Calculated properties

formula	space group	case	theory	remark	result	expt.
wurtzite GaN	P63mc	+3% biaxial strain in the (11-20) plane	AM05	-	mean atomic volume 11.8 A^3/atom	unstrained GaN (P63mc): volume 11.52 Å³/atom (diffraction)
AgLiAl₂Se₄	I-4, #82	-	DFT-PBEsol	-	formation energy from the elements -0.82 eV per atom	-
CuInSn	P4₂/mmc, #131	-	DFT-r2SCAN	-	length of lattice vector a 4.487 Å; lattice parameter c 6.363 Å; ρ_calc 7.702 g/cc; average nearest-neighbor distance ⟨dNN⟩ 2.750 Å; average distance from In to its 4 nearest neighbors 2.750 Å	-
Cs₄AuAgAs₂	C2/m, #12	-	PBEsol+D3(BJ)	-	theoretical smallest valence-to-conduction band gap at the same k-point 0.776 eV	-
Cu2OSe	I-42d	-	DFT-HSE06	-	theoretical bandgap energy 0.00 eV	-
ordered Sn₀.₅Ge₀.₅S₀.₅Te₀.₅	Cm, #8	-	TASK	-	CBM effective mass 0.12 m_0	-
ordered Ga₀.₂Al₀.₈P₀.₄As₀.₆	I-4m2, #119	+0.75% uniaxial deformation along [110]	PET-OMat-S (machine-learned potential)	-	E(ε) − E(0) 0.348 meV/atom; uniaxial stress (+ tensile, − compressive) 0.629 GPa	-
YFe₂Ga₂C	P4/mmm, #123	+1.5% isotropic strain within the (001) plane	optB88-vdW	-	density of electronic states g(E) within roughly 0.2 eV on either side of the Fermi level 0.751 states/eV per atom; E(ε) − E(0) 6.943 meV/atom; average in-plane stress (tensile positive) 5.184 GPa	-
ordered AuSn₀.₅Ge₀.₅Br₃	R-3, #148	-	WC	doubtful: it includes the strain energy of another functional's geometry	formation energy from the elements -0.40 eV per atom	-
MgHgS2	P3m1	+0.75% uniaxial strain along [1-100]	DFT-HSE06	without LO-TO splitting	highest Γ-point phonon frequency 359 cm^-1	-
ordered PbS₀.₂₅Se₀.₅Te₀.₂₅	P4/mmm, #123	-0.5% isotropic strain within the (001) plane	GFN1-xTB (tight binding)	-	mean atomic volume 26.1 A^3/atom	-
SiSSe	Ima2, #46	P = 4 GPa	HSE06+D3	-	lowest zone-center optical phonon frequency (negative if imaginary) 96.03 cm^-1	-